Calculated properties

Compound	Space group	Method	Atomic volume [Å^3/atom]	expt.
cubic In₂ZnS₄	#227	SevenNet-0 (machine-learned potential)	22.2	volume 21.21 Å³/atom (diffraction)
TaO2F	P42/mmc	SevenNet-0 (machine-learned potential)	15.4	-
CdCsI₂Br	#123	r2SCAN	39.8	-
Al₄VNbSc₂Sb₄	#21	PBEsol	19.0	-
Pt₂HfSe₆	#12	MACE-MPA-0+D3(BJ) (machine-learned potential)	22.4	-
Y₄SeSTe₄	#44	PBE	35.2	-
ordered Si₀.₂₅Ge₀.₇₅	#8	PBEsol	23.1	-
zinc-blende CdTe	F-43m	PBE	36.3	volume 34.01 Å³/atom (diffraction)
L12 AgCu₃	#221	PBEsol	12.7	-
RbCsSb₂O₆	#225	PBEsol	13.7	-
Ta₂SiC	#123	MACE-MPA-0 (machine-learned potential)	13.7	-
zinc-blende CdS	F-43m	Stillinger-Weber (force field)	24.8	volume 24.81 Å³/atom (diffraction)